Computed values

crystal; space group; system; functional; remark; result; measured
CdSnWO6; P42nm; (100) surface, 4.8 Å film; DFT-PBEsol; -; electron affinity χ 4.73 eV; -
RbAuSeS2; C2/c, No. 15; (010)-oriented surface, 12.4-Å-thick slab; sX-LDA; -; ionization energy 5.03 eV; -
PuPt2Si2; P4/nmm; Ga substituting for Si (4-fold site), 12.5% Ga; DFT-PBEsol; not the ground state; "a 4.163 Å; lattice parameter c 9.923 Å; average distance from the dopant site to its 4 nearest neighbors 2.485 Å; volume change per atom 0.667 %"; -
Rb2TeAt6; I4/m; (101) surface, 6.7 Å film; DFT-PBEsol; -; electron affinity χ 4.21 eV; -
Rb2RhCo2S4; Fmmm; (110) surface, 4.9 Å film; DFT-HSE06; -; magnetic moment per atom 0.56 Bohr magnetons per atom; -
Cd3ZnS4; Pm; Te substituting for S (site 1 of 8), 6.25% Te; B3LYP; -; "theoretical maximum gap around the Fermi energy 2.047 eV; theoretical HOMO-LUMO gap 2.047 eV"; -
Cr3CoTe4Br4; P1, No. 1; -; rVV10; doubtful; electron band mass 0.67 m_0; -
ZrGeO4; I41/amd; -; DFT-PBEsol; -; mean atomic volume 11.7 A^3/atom; ZrGeO4 (I41/a): volume 10.41 Å³/atom (diffraction)
post-perovskite CaIrO3; -; sulfur incorporated on the oxygen sublattice (4-fold site), substituted fraction x = 1/18; mBEEF; -; electronic DOS in a window of about ±0.4 eV centered on the Fermi energy 0.500 states/eV per atom; -
Zr2V3W; R-3m; neutral Zr-on-V antisite, 24-atom cell, from the pure elements; r2SCAN+D3(BJ)-ATM+SOC; doubtful: it includes the strain energy of another functional's geometry; energy of formation 0.79 eV; -
SrMgCu2Ga2; P-3m1; -; DFT-HSE06; -; theoretical E_gap 0.00 eV; -
BiInSe3; Pnma, No. 62; (100)-oriented surface, 14.7-Å-thick slab; PBEsol+D3(BJ); doubtful: it includes the strain energy of another functional's geometry; E_surf 0.88 J/m2; -
BaRh2Zn2; I4/mmm; -; DFT-HSE06; -; electronic DOS in a window of about ±0.2 eV centered on the Fermi energy 0.256 states/eV per atom; -
In2S3; Imm2, No. 44; (110)-oriented surface, 11.2-Å-thick slab; DFT-PBEsol; -; electron affinity χ 4.80 eV; -
BaLa2ZnO5; I4/mcm, No. 140; cadmium incorporated on the zinc sublattice, substituted fraction x = 1/4; DFT-HSE06; -; "theoretical maximum gap around the Fermi energy 4.504 eV; theoretical HOMO-LUMO gap 4.504 eV"; BaLa2ZnO5 (I4/mcm): optical gap 4.7 eV (roughly, from a Tauc plot for an indirect gap, at an unstated temperature, by diffuse reflectance, on a powder)
PdNiP; P4/nmm; (100) surface, 14.3 Å film; DFT-HSE06; -; electronic DOS in a window of about ±0.2 eV centered on the Fermi energy 0.310 states/eV per atom; -